First-principles data

At the r2SCAN level, strontium nitride (SrN$_6$) (Fddd) shows a lattice constant a of 6.108 Å, a lattice constant b of 11.57 Å and a lattice constant c of 11.81 Å. Measurements on SrN6 (Fddd) find a = 6.12, b = 11.546, c = 11.826 Å (single crystal, single-crystal X-ray diffraction, on the paper's own axes).
According to r2SCAN, La2Cu2O5 (C2/m) has a lattice constant a of 13.10 Å, a lattice constant b of 4.038 Å, a lattice constant c of 5.089 Å, a density of 6.378 g/cm³, a mean distance to the nearest neighbour of 2.023 Å and a β of the conventional cell of 110.3 °.
At the r2SCAN level, substitutional Au on the Pt site (AuPt) in HfPtNi$_4$ intermetallic (F$\bar{4}$3m) (1/4 substitution) shows a lattice constant a of 6.712 Å, a mean distance from the doped site to its 16 nearest neighbours of 2.825 Å and a change in volume per atom of 0.616 %.
According to PBEsol, substitutional As on the Te site (AsTe) (4-fold site) in Cd$_3$Hg$_3$Se$_2$Te$_4$ (P1) (1/8 substitution) has a lattice constant a of 4.331 Å, a lattice constant b of 7.666 Å, a lattice constant c of 10.88 Å, a mean distance from the doped site to its 4 nearest neighbours of 2.641 Å and a change in volume per atom of -1.850 %.
At the r2SCAN+rVV10 level, Sr substituting for Zr in 1T-ZrTe2 (P-3m1) (1 in 9) shows a lattice constant a of 4.062 Å, a lattice constant c of 6.652 Å, a mean distance from the doped site to its 6 nearest neighbours of 3.148 Å and a change in volume per atom of 2.779 %.
At the r2SCAN level, substitutional Se on the P site (SeP) (site 4 of 4) in gallium aluminum phosphide (Ga$_6$AlP$_7$) (Imm2) (1/14 substitution) shows a lattice constant a of 3.862 Å, a lattice constant b of 27.08 Å, a lattice constant c of 5.486 Å, a mean distance from the doped site to its 4 nearest neighbours of 2.538 Å and a change in volume per atom of 0.944 %.
At the r2SCAN level, substitutional Pb on the Pd site (PbPd) (site 1 of 2) in Fe$_5$PtPd$_2$Ni$_2$ intermetallic (P4mm) (with 25% lead) shows a lattice constant a of 2.673 Å, a lattice constant c of 18.54 Å, a mean distance from the doped site to its 12 nearest neighbours of 2.815 Å and a change in volume per atom of 3.521 %.
According to r2SCAN, substitutional Ge on the B site (GeB) (site 1 of 2) in Ga$_2$AlB$_2$As$_5$ (Cm) (1/12 substitution) has a lattice constant a of 19.79 Å, a lattice constant b of 3.802 Å, a lattice constant c of 5.290 Å, a mean distance from the doped site to its 4 nearest neighbours of 2.464 Å and a change in volume per atom of 1.729 %.